With PBEsol, we obtain for TaNbMnB4 (Imm2) a lattice constant a of 3.054 Å, a lattice constant b of 3.198 Å, a lattice constant c of 13.60 Å, a density of 9.299 g/cm³, a mean distance to the nearest neighbour of 2.009 Å and a shortest distance between two atoms of 1.782 Å.
Calculations on Zn at the Mg position (Zn_{Mg}) in MgIn2SnAs4 (I-42m) (site fraction 1/4) with LDA (remark: doubtful: it includes the strain energy of another functional's geometry) yield a substitution energy of 0.6 eV.
Calculations on a neutral Cl monovacancy (V_{Cl}) in ordered LiCl0.5Br0.5 (P-4m2) (supercell of 32 atoms) with MGGAC yield a net spin moment of the cell of 1.005 μB and a largest spin moment on one atom of 0.006 μB.
With HSE06, we obtain for PtSeTe (P21/m) a density of states within about 0.2 eV of the Fermi level of 0.242 states/eV per atom.
Calculations on GdO2 (C2/m) with r2SCAN yield a formation energy of -3.1 eV/atom.
With PBEsol, we obtain for S at the C position (S_{C}) in CaMo2Ge2C (P4/mmm) (site fraction 1/4) a density of states within about 0.4 eV of the Fermi level of 0.485 states/eV per atom.
Calculations on Ge substituting for Sb (site 2 of 2) in Y5ScSb6 (C2/m) (1 in 18) with HSE06 yield a density of states within about 0.4 eV of the Fermi level of 0.128 states/eV per atom.
Calculations on cubic CdS (F-43m) with HSE06 yield a shear modulus (Hill average) of 18.82 GPa, a Young's modulus (Hill average) of 51.07 GPa, an elastic constant C11 of 73.49 GPa, an elastic constant C12 of 52.44 GPa, an elastic constant C44 of 27.77 GPa and a Poisson's ratio (Hill average) of 0.357. In experiments on CdS (P63mc), the Young's modulus is 45 GPa and the Poisson's ratio is 0.364 (isotropic average of measured elastic constants). In experiments on CdS (hexagonal, P63mc), the shear modulus is 15 GPa (293 K, polycrystal average from single-crystal data).
With PET-OMAD-S (machine-learned potential), we obtain for Ti2ZnAl3 (P63/mmc) a lowest optical phonon at the zone centre (negative if imaginary) of 76.91 cm⁻¹.
Calculations on Fe2IrRh6(001) surface (C2/m) (t_film = 12.9 Å) with HSEsol yield a magnetic moment of 1.1 μB/atom.
Calculations on FeCoNi2 (P-3m1) with r2SCAN yield a density of states within about 0.2 eV of the Fermi level of 0.884 states/eV per atom, a mean Fermi velocity of 3.349 10⁵ m/s, a spin polarisation near the Fermi level of -70.18 % and a largest spin moment on one atom of 2.790 μB.
Calculations on SrCuS2 (Cmcm) with HSE06 yield a density of states within about 0.2 eV of the Fermi level of 0.118 states/eV per atom.
Calculations on Ta2NbSi3C6 (P3m1) with r2SCAN+SOC yield a density of states within about 0.4 eV of the Fermi level of 0.202 states/eV per atom.
With PBEsol, we obtain for AuAlS2 (C2/c) an electron effective mass of 0.24 m_e.
With HISS, we obtain for Ba2CrO3F(100) surface (P4/nmm) (t_film = 5.9 Å) a theoretical band gap of 2.8 eV.
Calculations on a neutral B monovacancy (V_{B}) in BaAg2BSe4 (I-42m) (pure-element reservoirs, 32-atom supercell) with r2SCAN yield a formation energy of 2.6 eV.
With HSE06, we obtain for RbTlAu2I4(001) surface (I222) (t_film = 8.7 Å) a theoretical band gap of 3.9 eV.
With PBEsol, we obtain for Zr at the Ta position (Zr_{Ta}) (site 2 of 2) in SrTa2V2O11 (Cm) (site fraction 1/4) (remark: doubtful: the moment doesn't fit the electron count, so bands are partly filled on this k-mesh) a net spin moment of the cell of 0.744 μB and a largest spin moment on one atom of 0.137 μB.
With PBEsol, we obtain for ScRu2Ga2(100) surface (P4/mbm) (t_film = 3.5 Å) a work function of 4.3 eV.
With r2SCAN, we obtain for Cr8B3C (C2) a volume of 9 Å³/atom.
With PBEsol, we obtain for the (10-10) surface of Ta4Nb5 (P-3m1) (12.0 Å film) a work function of 3.9 eV.
Calculations on Mn4Al3(001) surface (I4/mmm) (t_film = 10.4 Å) with PBEsol yield a surface energy of 1.3 J/m2.
Calculations on a neutral Li monovacancy (V_{Li}) (4-fold site) in ordered LiCdP0.5Sb0.5 (R3m) (pure-element reservoirs, 24-atom supercell) with r2SCAN yield a formation energy of 1.5 eV.
With r2SCAN+rVV10, we obtain for Sr2Mg6Sn3(10-10) surface (P-62m) (t_film = 14.9 Å) a work function of 3.4 eV.